orthorhombic Al8La5 (space group Immm) by DFT-r2SCAN -> magnetic moment per atom 0.00 μB/atom
cubic VCu4PCl6 (space group F-43m) by r2SCAN+U -> magnetic moment per atom 0.00 μB/atom
orthorhombic GaYBa2O5 (space group Imma) by DFT-r2SCAN -> magnetic moment per atom 0.00 μB/atom
cubic CuS (space group Pm-3m) by DFT-PBE -> magnetic moment per atom 0.00 μB/atom
double perovskite CrCa2SbO6 by DFT-PBE -> magnetic moment per atom 0.30 μB/atom [lab value: saturation moment per atom 0.235 μB (polycrystal, 2 K, magnetization)]
Bi5Br7 (space group Cm) by vdW-DF-cx -> magnetic moment per atom 0.00 μB/atom
As4S3 (space group R3) by DFT-r2SCAN -> magnetic moment per atom 0.00 μB/atom
orthorhombic MnCa2O3Br (space group Cmcm) by DFT-PBE -> magnetic moment per atom 0.00 μB/atom